| compound | symmetry | system | method | remark | result | experiment |
|---|---|---|---|---|---|---|
| ordered GaSe0.625S0.375 | - | two-dimensional crystal | DFT (PBEsol) | doubtful: the cell and its end members may not have kept one structure | mixing enthalpy ΔH_mix with respect to GaS and GaSe in the same 2D structure 3.890 meV atom⁻¹ | - |
| Ge2 O6 Sn1(001) | C2/c, No. 15 | slab thickness = 5.3 Å | LAK | - | ionisation energy 7.27 eV | - |
| rock-salt AlN | - | C substituting for N, 12.5% C-doped | PBE0+D3(BJ)-ATM | doubtful: the moment doesn't fit the electron count, so bands are partly filled on this k-mesh | theoretical widest band gap in the vicinity of the Fermi level 4.500 eV; theoretical energy gap between occupied and unoccupied states 0.000 eV; total spin moment per cell 0.778 μB; largest single-site spin moment (m_max) 0.313 μB | undoped AlN (phase not stated): band gap 6.2 eV (extrapolated to 0 K, Varshni fit) |
| Ti2TaNi2PdGe3 | Amm2 | - | DFT (PBE) | - | atomic volume 14.8 Å^3/atom | - |
| WMoO4 | Cm | - | r2SCAN+D3(BJ) | doubtful | m_e* 0.63 m_0 | - |
| Ni1 Ru5 | Pmn21, No. 31 | - | PET-OMat-S (machine-learned potential) | without LO-TO splitting | top zone-centre optical mode 260 cm⁻¹ | - |
| ordered Mg0.6Zn0.4O | R-3m, No. 166 | neutral vacancy on the Zn sublattice, 40-atom simulation cell | DFT (PBE) | - | theoretical widest band gap in the vicinity of the Fermi level 2.695 eV; theoretical energy gap between occupied and unoccupied states 0.000 eV | - |
| MgNSe3 | R-3 | sheet, 1 layer | PBE+D3(BJ) | doubtful: the gap is so narrow that the bands may be crossed or inverted | theoretical E_g^dir 0.500 eV | - |
| zinc-blende GaP(110) | F-43m, No. 216 | slab thickness = 3.9 Å | HSE06@PBE | - | theoretical E_g^dir 2.824 eV | bulk GaP (zincblende, F-43m): smallest direct gap 2.78 eV (300 K) |
| ordered W0.5Mo0.5Se2 | Pmmn, No. 59 | two-dimensional crystal, 4-layer-thick film | HSE06 hybrid DFT | - | theoretical E_g 1.43 eV | W0.5Mo0.5Se2 (monolayer, P63/mmc): optical gap 1.57 eV (monolayer, 300 K, photoluminescence) |
| GeSi4C | P3m1 | As substituting for Ge, 1 in 4 | r2SCAN meta-GGA | - | average DOS within approximately ±0.4 eV of the Fermi level 0.106 states/eV per atom | - |
| Ge2 Mg1 O5 | Cmcm, No. 63 | - | rigid-ion Morse (force field) | - | atomic volume 10.8 Å^3/atom | - |